Task: estimate the MS2 result for VZnGa2 in I-4m2 (remark: doubtful: it includes the strain energy of another functional's geometry).
Answer: formation energy -0.19 eV/atom

Q: What does r²SCAN give for CrMoAs4 in P-3m1 (2 + 2 superlattice)?
A: The calculated density is 6.816 g/cm3, the average nearest-neighbor distance is 2.434 Å, the unit-cell edge length a is 3.427 Å, the lattice parameter c is 21.45 Å, the average distance between Cr and its 6 nearest neighbours is 2.421 Å and the average distance between Mo and its 6 nearest neighbours is 2.507 Å.

In experiments on AgInO2 (R-3m), the volume is 14.63 Å³/atom (diffraction).
Q: What does SevenNet-l3i5 (machine-learned potential) give for delafossite AgInO2 in R-3m?
A: The mean atomic volume is 15.5 Å³/atom.

Q: What does GGA-PBEsol give for Na2SrSeS in P-3m1 (4 + 4 superlattice)?
A: The hole conductivity effective mass (directional harmonic mean) is 0.778 m_0.

Task: estimate the r²SCAN result for BiIn8Sb in P-3m1 (2/2 SL).
Answer: formation energy 0.06 eV/atom

Q: What does HSE give for ErPS4 in I41/amd?
A: The calculated bandgap energy is 0.00 eV.

Q: What does GGA-PBEsol give for ordered Rb0.5K0.5O in Aem2 (1/1 SL)?
A: The G_Hill is 14.56 GPa, the Young's modulus E in the Hill approximation is 38.22 GPa, the highest phonon frequency at q = 0 for the cell used in the calculation is 848.4 1/cm, the median optical transition energy is 9.361 eV, the Voigt-Reuss-Hill Poisson ratio ν_VRH is 0.313 and the longitudinal sound velocity vl (polycrystalline) is 4.063 km/s.

Q: What does PET-OMAD-S (machine-learned potential) give for Ir5Pd5Ta2 in P2/c (2/2 SL)?
A: The incompressibility is 256 GPa.